We ran DFT (r2SCAN) on monoclinic lithium peroxide [P21/c] and found that its cell volume per atom is 8.8 A^3/atom. When Li2O2 (P63/mmc) is measured, the volume is 8.37 Å³/atom (diffraction). When tetragonal V4KO8(100) [I4/m] is calculated with DFT (r2SCAN), the surface formation energy is 0.55 J/m^2. We ran DFT (r2SCAN) on orthorhombic Fe3GdO6 [Pnma] and found that its density ρ is 6.34 g/cm³, its energy above the convex hull of competing phases is 71 meV/atom and its E_coh per atom is 5.67 eV atom⁻¹. We ran DFT (r2SCAN) on Li2HgSiO4 [I-42m] and found that its mh* along the lightest direction is 1.15 m₀, its highest hole effective mass in any crystal direction is 5.66 m₀, its hole density-of-states effective mass is 4.75 m₀, its VB1–VB2 splitting at the VBM is 1.17 eV, its minimum splitting between the top two valence bands near the VBM is 0.98 eV and its energy separation between the VBM and the opposite-spin valence band edge is 0.00 eV. We ran r²SCAN+rVV10 on rhombohedral thallium arsenic selenide [R3m] and found that its theoretical lowest direct bandgap is 0.74 eV. Experimentally, it has a band gap of 1.3 eV. When MnSnN2 [Pna21] is calculated with r²SCAN+rVV10, the formation energy per atom is -0.23 eV atom⁻¹. We ran Boltzmann equation in r²SCAN+rVV10 on monoclinic InK5Se4 [P21/c] and found that its proportion of κ_lat due to interband phonon tunnelling at 300 K (r2SCAN with vdW interactions) is 53 %, its ratio of largest to smallest principal lattice thermal conductivity at 300 K from the phonon Boltzmann equation at the r²SCAN level is 1.13, its lowest directional κL at 300 K (r2SCAN, phonon BTE) is 0.40 W m⁻¹ K⁻¹, its mean fractional phonon linewidth ⟨Γ/ω⟩ at T = 300 K from vdW-corrected r²SCAN is 6.5 % and its Tr(κL)/3 at 300 K from DFT (r2SCAN) and the Boltzmann transport equation is 0.43 W m⁻¹ K⁻¹. When Li3Cu3Ta2Te8 [R3m] is calculated with DFT (r2SCAN), the density ρ is 5.50 g/cm³, the energy above the convex hull of competing phases is 34 meV/atom and the E_coh per atom is 3.70 eV atom⁻¹. We ran phonons at Γ and the response to a field (r²SCAN+rVV10) on monoclinic Tl2SiTe3 [P21/c] (temperature: 600, bands: hse06, carriers: electrons, doping: 19) and found that its static relative permittivity supplied to AMSET is 23.7 and its polar phonon effective energy ħω_eff is 10 meV. We ran DFT-PBEsol on tetragonal Sn2ZrO6 [P42/mnm] and found that its bulk elastic modulus is 197 GPa. When tetragonal Bi2Ba4O(110) [I4/mmm] is calculated with r²SCAN+rVV10, the surface formation energy is 0.58 J/m^2. We ran strained cells' stresses (r²SCAN+U) on trigonal Cu3CsO2 [P-3m1] (temperature: 600, bands: hse06, carriers: holes, doping: 19) and found that its input longitudinal modulus for the AMSET calculation is 36 GPa. We ran r²SCAN+rVV10 on tetragonal VAlMg2N4 [I-4] and found that its net spin moment is 0.00 μB per atom. We ran hybrid DFT (HSE06) on tetragonal BeMg4Se5 [I-4] and found that its theoretical band gap is 3.79 eV. When tetragonal In2CuTlTe4 [I-4] is calculated with DFT (r2SCAN), the cell volume per atom is 36.5 A^3/atom. When La4BiHO3Te [Pmm2] is calculated with hybrid DFT (HSE06), the net spin moment is 0.00 μB per atom. When MoB-type tungsten monoboride is calculated with r²SCAN, harmonic, the lowest zone-centre optical mode frequency calculated with r2SCAN (negative if imaginary) is 126 cm-1, the maximum Γ-point phonon frequency ω_max (r²SCAN, no non-analytic term correction) is 647 cm-1, the r2SCAN minimum phonon frequency ω_min over cell-doubling modes (< 0 if imaginary) is 71 cm-1, the r2SCAN most negative phonon frequency (0 if no imaginary modes) is 0 cm-1, the maximum phonon frequency (r2SCAN) is 695 cm-1 and the mode-averaged phonon frequency ω_avg from the r2SCAN meta-GGA is 369 cm-1. We ran DFT (r2SCAN) on tetragonal Ac3Sr2N3H4 [I4/mmm] and found that its density ρ is 6.78 g/cm³, its energy above the convex hull of competing phases is 53 meV/atom and its E_coh per atom is 4.08 eV atom⁻¹. When rhombohedral GaBiO3 [R3c] is calculated with r²SCAN+U, the G is 39 GPa and the Young's modulus (Y) is 105 GPa. When orthorhombic SnMnGeO6 [Pna21] is calculated with r²SCAN+U, the net spin moment is 0.00 μB per atom. When trigonal ZnCuLuAsP [P3m1] is calculated with DFT (r2SCAN), the G is 50 GPa and the Young's modulus (Y) is 128 GPa. We ran perturbation theory (r²SCAN) on rhombohedral InCdAsS [R3m] and found that its ε∞ (AMSET input) is 8.5. When tetragonal Be2Ir2Ba [I4/mmm] is calculated with DFT-PBEsol, the net spin moment is 0.00 μB per atom. We ran DFT (r2SCAN) on cubic Laves phase Ir2La and found that its density ρ is 15.17 g/cm³, its energy above the convex hull of competing phases is -115 meV/atom and its total DOS at the Fermi energy is 0.31 per eV per atom. We ran r²SCAN+rVV10 on monoclinic Bi4Cu3ThLaBa [Cc] and found that its net spin moment is 0.00 μB per atom. We ran DFT (r2SCAN) on the (010) surface of ZnBeS2 [Cm] and found that its ionization energy is 6.42 eV. We ran the Boltzmann equation for a metal (on r²SCAN's electron-phonon coupling, with PBEsol's spin-orbit correction) on monoclinic Pt3RhW2 [Cm] and found that its electronic mean free path ℓ at T = 300 K from r²SCAN, with any spin–orbit coupling correction included is 6.9 nm, its phonon contribution to the electrical resistivity at 300 K at the r2SCAN level, with any spin-orbit coupling (SOC) correction included is 16.22 μΩ·cm, its electrical resistivity of a square nanowire 8 nm wide at 300 K is 11.2 μΩ·cm, its electron Drude lifetime τD at T = 300 K from r2SCAN, with spin–orbit correction if any is 9.6 fs, its resistivity along the most resistive direction divided by that along the least resistive (r²SCAN, any spin-orbit correction included) is 5.63 and its minimum over directions of the phonon-limited resistivity ρ at 300 K (r2SCAN, with SOC correction if any) is 8.14 μΩ·cm. We ran r²SCAN+rVV10 on orthorhombic Sc3GeTe2 [Immm] and found that its formation energy per atom is -1.26 eV atom⁻¹. When monoclinic Al7ScN8 [Cm] is calculated with DFT (r2SCAN), the bulk elastic modulus is 199 GPa. When trigonal Li7Si2(0001) [P-3m1] is calculated with DFT (r2SCAN), the surface formation energy is 0.56 J/m^2. When orthorhombic PtRb2Se2(110) [Immm] is calculated with r²SCAN+rVV10, the ionization energy is 2.99 eV. We ran DFT (r2SCAN) on Mo7N6 [R-3m] and found that its bulk elastic modulus is 358 GPa.